Simulation summary

Crystal  Space group  expt.  Theory  Volume [Å³ per atom]
beta-Al₂O₅Ti  #63  -  DFT (PBEsol)  10.2
ordered Cd₀.₅Zn₀.₅Se  #160  -  PBEsol+D3(BJ)  24.9
Ni₂Sc₂Sn  #127  volume = 17.00 Å³/atom (diffraction)  DFT (PBEsol)  16.5
NiSi₂Ti  #31  -  DFT-LDA  12.3
In₄NSb₃  #215  -  MACE-MPA-0 (machine-learned potential)  29.7
HfTiV2Zn12  I4/mmm  -  DFT (r2SCAN)  14.4
C₂GaNb  #186  -  PET-OMat-S+D3(BJ) (machine-learned potential)  13.5
ordered Si₁.₅Ge₁.₅N₄  #174  -  DFT (PBEsol)  11.4
beta-N₄Si₃  #176  volume = 10.39 Å³/atom (200 K, diffraction)  DFT (PBEsol)  10.5
alpha-Sn  -  volume = 34.19 Å³/atom (diffraction)  DFT-LDA  34.3
rock-salt ZnO  Fm-3m  ZnO (P63mc): volume = 11.90 Å³/atom (293 K, diffraction)  revPBE  10.4
ordered Hf₀.₅Zr₀.₅C  #166  -  DFT (PBE)  12.8
CaSb₂Zn₂  #164  volume = 25.50 Å³/atom (diffraction)  SevenNet-l3i5 (machine-learned potential)  26.2
Ga  #64  volume = 19.59 Å³/atom (diffraction)  MACE-MPA-0 (machine-learned potential)  20.2
PbO  P4/nmm  volume = 19.84 Å³/atom (diffraction)  rVV10  20.8
ordered In₀.₂₅Ga₀.₇₅Sb  #160  -  PET-MAD-S 1.6 (machine-learned potential)  30.4
ordered NaBr₀.₇₅Cl₀.₂₅  #221  -  MACE-MPA-0 (machine-learned potential)  26.6
1T-HfSe₂  #164  -  PBE+D3(BJ)  24.3
Ti2Si2N4SO  Cm  -  SevenNet-0+D3(BJ) (machine-learned potential)  12.9
half-Heusler NiSbY  -  volume = 20.96 Å³/atom (diffraction)  DFT (PBE)  21.5
ordered GaAl₀.₂₅In₀.₇₅O₃  #146  -  DFT (PBE)  11.0
ScAl3N4  Pm-3m  -  DFT-LDA  8.9
Li3InGa  R3m  -  PET-OMAD-S (machine-learned potential)  16.6
chalcopyrite MgSiAs2  I-42d  -  DFT-LDA  22.8